{"formula": "Mg3Rh4Al", "sg": "I41/amd", "case": "(101) surface", "xc": "r²SCAN", "work function Φ [eV]": 3.98}
{"formula": "monoclinic bismuth chromite", "xc": "r2SCAN+U", "highest magnetic moment on any atom [μB]": 2.42, "saturation magnetic polarisation Js [T]": 0.00, "energy by which FM order is favored over the best competing order [meV per magnetic atom]": -25, "expt.": "ordered moment 2.55 μB (monoclinic distorted perovskite, powder, for Cr, neutron diffraction), saturation moment per atom 0.01 μB (in a saturating field, approximate weak net moment of antiferromagnet, below 120 K)"}
{"formula": "orthorhombic NiO(OH) (nickel(III) oxide hydroxide)", "sg": "Pnma", "xc": "r2SCAN+U", "highest magnetic moment on any atom [μB]": 1.06, "saturation magnetic polarisation Js [T]": 0.38, "absolute value of the spin polarization at EF [%]": 100, "energy by which FM order is favored over the best competing order [meV per magnetic atom]": 12}
{"formula": "orthorhombic Cs4Be2SnGeTe8", "sg": "F222", "case": "(011) face", "xc": "r2SCAN+rVV10", "E_surf [J/m^2]": 0.17}
{"formula": "tetragonal ZnGa2GeN4", "sg": "I-42m", "case": "temperature: 300", "xc": "Boltzmann equation in PET-MAD, on a structure that the potential relaxed and DFT didn't", "ratio of coherences' conductivity κC to total lattice thermal conductivity at 300 K (Boltzmann equation, machine-learned force field) [%]": 0.31, "four-phonon scattering fraction for heat-carrying phonons at 300 K (BTE, MLIP) [%]": 3.9, "phonon mean free path at 50% cumulative lattice thermal conductivity at 300 K (BTE, machine-learning potential) [nm]": 317.1, "lattice thermal conductivity along the a axis at 300 K from the Boltzmann transport equation with a machine learning interatomic potential [W/m·K]": 89.25, "lattice thermal conductivity along the b axis at 300 K from the Boltzmann transport equation with a machine-learning potential [W/m·K]": 89.25, "lattice thermal conductivity along the c axis at 300 K (BTE, MLIP) [W/m·K]": 89.51}
{"formula": "rhombohedral KPdSe2", "sg": "R-3m", "xc": "r²SCAN", "shear modulus of elasticity [GPa]": 11, "E-modulus [GPa]": 30}
{"formula": "cubic NiRh3Be16Al4", "sg": "P-43m", "xc": "r²SCAN", "300 K resistivity of 8-nm-wide square nanowires calculated with the r²SCAN functional [μΩ·cm]": 81.5}
{"formula": "triclinic Zr8O15", "sg": "P1", "xc": "r2SCAN with independent particles and G0W0's gap", "spread of the absorption onset energy E_onset between polarisations [eV]": 0.21, "high-frequency dielectric constant ε∞ in the independent-particle approximation": 5.08, "theoretical maximum solar cell efficiency for a film 500 nm thick [%]": 11.9, "linear absorption coefficient at a wavelength of 230 nm [per μm]": 20.79}
{"formula": "monoclinic InSe2", "sg": "C2/m", "xc": "r2SCAN+rVV10", "calculated density [g/cm3]": 5.78, "formation energy ΔEcp relative to the most competing phases [meV/atom]": 49, "atomization energy per atom [eV per atom]": 3.20}
{"formula": "Y3AgCuAuTe6", "sg": "Cm", "xc": "derived from AMSET without the carriers' screening of phonons (r2SCAN's bands fitted to HSE06's, with spin-orbit coupling), and from the phonons' Boltzmann equation (r2SCAN)", "ZT_max (p-type, T = 900 K, κph scaled from 300 K)": 0.92}
{"formula": "monoclinic Ag3In2AlO6", "sg": "C2/m", "xc": "r²SCAN", "volume [Å³ per atom]": 13.4}
{"formula": "rhombohedral Hf4C3N", "sg": "R-3m", "case": "spin-orbit: if heavy", "xc": "the bands' velocities (r2SCAN, with PBEsol's spin-orbit correction)", "plasma frequency ωp (r²SCAN, with any spin-orbit correction) [eV]": 4.67}
{"formula": "Mg4Se3S", "sg": "P63/mmc", "xc": "r2SCAN+rVV10", "calculated density [g/cm3]": 3.24, "formation energy ΔEcp relative to the most competing phases [meV/atom]": 68, "atomization energy per atom [eV per atom]": 3.77}
{"formula": "orthorhombic KSbO2", "sg": "Pbcm", "case": "(100) face", "xc": "r2SCAN+rVV10", "ionisation energy [eV]": 5.41}
{"formula": "cubic MgCu3", "sg": "Pm-3m", "xc": "r²SCAN", "calculated density [g/cm3]": 6.90, "atomization energy per atom [eV per atom]": 3.37, "total density of states (TDOS) at EF [per eV per atom]": 0.299}
{"formula": "hexagonal YHf2N", "sg": "P63/mmc", "xc": "r²SCAN", "shear modulus of elasticity [GPa]": 55, "E-modulus [GPa]": 141}